{"formula": "Ni5In4Sn", "sg": "Cm", "case": "on the lattice of Cu5In4Sn", "xc": "DFT-PBEsol", "theoretical band-gap energy [eV]": 0.00}
{"formula": "WSSe", "sg": "P-6m2", "case": "at 1.5 GPa", "xc": "PBE+D3(BJ)", "V/N [Å3/atom]": 18.1}
{"formula": "Nb3AsP2", "sg": "Cm", "case": "-1% biaxial strain in the (010) plane", "xc": "DFT (r2SCAN)", "ΔE vs. the undeformed cell [meV per atom]": 3.142, "mean in-plane stress σ_∥ (positive = tensile) [GPa]": -2.930}
{"formula": "fluorite cadmium(II) fluoride", "sg": "Fm-3m", "xc": "DFT-PBE", "V/N [Å3/atom]": 13.8, "measured": "volume = 13.03 Å³/atom (diffraction)"}